DFT results

Within HISS, TiOBr (#59) (using the Hubbard-U-corrected r2SCAN-rVV10 structure) is found to have a calculated bandgap energy of 3.55 eV. In experiments on it, the band gap is 2.0 eV (single crystal, transmittance edge).